First-principles data

compound  symmetry  system  expt.  method  remark  result
barium indium antimonide BaInSb  P3m1, no. 156  -  -  r2SCAN+rVV10  -  bulk elastic modulus 34 GPa
Sr3Ge4P6  P21/m  -  -  DD-r2SCANH with spin-orbit coupling  -  bandgap difference (lowest direct − fundamental, DD-r2SCANH) 0.12 eV
Ba4Ti3O10  I4/mmm  -  -  HSE06 hybrid DFT  -  calculated electronic band gap 3.25 eV
intermetallic NbVCo  Amm2, no. 38  -  -  r2SCAN meta-GGA  -  net magnetic moment μ 0.00 μ_B/atom
V2RhC  P63/mmc  -  -  r2SCAN+DMFT at 600 K with a fixed double counting, paramagnetic  -  gap in the paramagnetic DMFT spectral function 0.0 eV; mass renormalisation factor within DMFT 1.18; Sommerfeld coefficient γ per formula unit from DMFT 8.7 mJ/(mol K²); largest instantaneous local magnetic moment along one axis from DMFT 1.75 Bohr magnetons; largest long-lived local moment along one axis in paramagnetic DMFT 0.13 Bohr magnetons
CsLiCdTe2  I-4m2  -  -  r2SCAN+rVV10  -  shear modulus 14 GPa; Young's modulus of elasticity 34 GPa
lead magnesium fluoride PbMg₂F₆  P4/mmm, no. 123  -  -  r2SCAN meta-GGA  -  bulk elastic modulus 84 GPa
vanadium selenide V₃Se₂  I4/mmm, no. 139  (001) surface  -  r2SCAN+rVV10  -  surface formation energy 0.24 J/m^2
intermetallic FeCuAl  P4/nmm, no. 129  -  -  r2SCAN meta-GGA  not an altermagnet  spin polarisation of the current along its most favourable direction 0.00 %; max. AM spin splitting 0.00 eV; average altermagnetic spin splitting 0.000 eV
MgTe  F-43m  -  band gap = 3.6 eV  G0W0 with spin-orbit coupling  -  calculated electronic band gap 3.93 eV
Cs2NaSb  Fm-3m  -  -  HSE06 hybrid DFT  -  calculated minimum direct band gap 0.51 eV
intermetallic Fe₄Pt  I4/m, no. 87  -  -  r2SCAN meta-GGA  -  shear modulus 85 GPa; Young's modulus of elasticity 223 GPa
ilmenite-type CuVO3  R-3  -  -  the RPA on formation and cohesion (on r2SCAN's orbitals)  -  formation energy E_f at the RPA level -1.81 eV/atom
intermetallic Mn₂Pd₅Zn  Pbam, no. 55  -  -  r2SCAN meta-GGA  -  mean atomic volume 14.6 Å3/atom
RbBS₂  R3̄c, no. 167  -  volume = 26.48 Å³/atom (diffraction)  r2SCAN+rVV10  -  mean atomic volume 26.5 Å3/atom
rubidium telluride Rb₂Te₅  C2/m, no. 12  (221̄) surface  -  r2SCAN+rVV10  -  surface formation energy 0.27 J/m^2
scandium cobalt germanide ScCo₄Ge₆  I4̄2m, no. 121  (310) surface, treated as non-magnetic  -  r2SCAN meta-GGA  -  surface formation energy 1.40 J/m^2
scandium platinum silicide ScPt₇Si₂  I4/mmm, no. 139  (116) surface  -  r2SCAN meta-GGA  -  surface formation energy 1.74 J/m^2
BaLa₃MgAlO₈  Pmc2₁, no. 26  -  -  HSE06 hybrid DFT  -  mean atomic volume 13.6 Å3/atom
zinc-blende InAs(331) slab  -  -  InAs (F-43m): surface energy = 0.43 J/m² (single crystal, (110) face, indentation)  r2SCAN+rVV10  -  surface formation energy 0.89 J/m^2
Hf2AlC MAX phase  P63/mmc  -  -  the RPA on the bulk modulus (on r2SCAN's orbitals)  -  bulk modulus in the random-phase approximation 147 GPa
titanium tin oxide Ti₂SnO₆  C2/m, no. 12  -  -  r2SCAN meta-GGA  -  net magnetic moment μ 0.00 μ_B/atom
SiSb  P6̄m2, no. 187  -  -  r2SCAN meta-GGA  -  formation enthalpy 0.12 eV/atom
intermetallic Fe₈Co₂Ga  C2/m, no. 12  -  -  r2SCAN meta-GGA  -  ρ_calc 8.13 g cm⁻³; E_compound − E_competing phases 45 meV/atom; E_coh 4.60 eV/atom; DOS(EF) 0.45 per eV per atom